First-principles data

BiLuO2Te (Cmcm) / HSE / computed least direct gap: 1.84 eV
SnK2Se3 (P-1) / HSE / computed least direct gap: 2.63 eV
LaSb3F12 (Cm) / HSE / computed least direct gap: 6.54 eV
LiCuNbBr7 (C2) / HSE / computed least direct gap: 1.04 eV
PdHgRb2Cl6 (I4/m) / HSE / computed least direct gap: 2.68 eV
Cs5(O2)F5 (C2/m) / HSE06+D3 / computed least direct gap: 3.69 eV / density: 4.11 g/cm³ / energy above competing phases: 61 meV/atom
KCuThS3 (Cmcm) / HSE / computed least direct gap: 3.03 eV; vs measured: optical gap = 2.95 eV (at an unstated temperature, by optical spectroscopy)
EuBa6Te7 (R-3) / GGA-PBE / computed least direct gap: 0.11 eV
CaNd2S2F4 (I4/mmm) / GGA-PBE (remark: 4f levels left out) / computed least direct gap: 1.63 eV
Bi4Cu3La3 (I-43d) / HSE / computed least direct gap: 0.60 eV
AlScAs2 (I-42d) / HSE / computed least direct gap: 2.20 eV / density: 3.59 g/cm³ / energy above competing phases: 314 meV/atom
CsAsTeO6 (P312) / HSE / computed least direct gap: 5.17 eV
TaKO3 (Pm-3m) / HSE / computed least direct gap: 4.24 eV / density: 7.03 g/cm³ / energy above competing phases: -67 meV/atom; vs measured: smallest direct gap = 4.35 eV (single crystal, spectroscopic ellipsometry), density = 7.015 g/cm³ (cubic, single crystal)
MoFeCl6 (R-3) / r2SCAN+U+rVV10 / computed least direct gap: 1.31 eV
BeLi2F4 (Pnma) / HSE / computed least direct gap: 11.02 eV
defect chalcopyrite CdGa2Te4 (I-4) / r2SCAN+rVV10 / computed least direct gap: 1.65 eV
MnMgS2 (R-3m) / r2SCAN+rVV10 / computed least direct gap: 2.19 eV
HfPbF6 (R-3m) / HSE / computed least direct gap: 7.30 eV
HfEuO3 (Pnma) / HSE / computed least direct gap: 2.44 eV
Al2O3 (P-31c) / HSE / computed least direct gap: 7.62 eV / density: 3.96 g/cm³ / energy above competing phases: 88 meV/atom; vs measured: Al2O3 (R-3c): band gap = 8.8 eV; Al2O3 (phase not stated): density = 3.98 g/cm³ (single crystal, whisker)
TlRbTe2 (I-4m2) / HSE / computed least direct gap: 0.70 eV
Ac3NS3 (P6_3/m) / HSE / computed least direct gap: 2.86 eV
Ra4SrUO8 (C2/m) / HSE / computed least direct gap: 3.50 eV
Ba2O2F2 (I4/mmm) / r²SCAN / computed least direct gap: 3.33 eV
Hf2CO2 (R-3m) / HSE / computed least direct gap: 3.02 eV
Na2SnO6H6 (R-3) / r2SCAN+rVV10 / computed least direct gap: 4.38 eV
AgI2 (R-3m) / r2SCAN+rVV10 / computed least direct gap: 0.54 eV
Rb2AgVS4 (Fddd) / GGA-PBE / computed least direct gap: 1.48 eV
PtCs6SeI2 (P2_1/m) / HSE / computed least direct gap: 2.67 eV
anticotunnite Na2S / HSEsol / computed least direct gap: 3.21 eV / density: 2.08 g/cm³ / energy above competing phases: 34 meV/atom; vs measured: Na2S (Fm-3m): density = 1.86 g/cm³ (printed as specific gravity)
Ba3Tl4O5 (R3m) / HSE / computed least direct gap: 1.83 eV
TaRb2CsTe5 (Cm) / r2SCAN+rVV10 / computed least direct gap: 1.41 eV